Computed values

Crystal & Symmetry & Method & Volume [Å³/atom] & experiment \\
\hline
MgCd4S3Te2 & Cm & r2SCAN & 28.8 & - \\
PdLa & P2$_{1}$/m & HSEsol & 24.9 & - \\
GaIrCa$_{2}$O$_{6}$ & C2/m & r2SCAN & 11.4 & - \\
GaAgTe$_{2}$ & P2$_{1}$/c & r2SCAN & 30.1 & GaAgTe2 (I-42d): volume 29.51 Å³/atom (diffraction) \\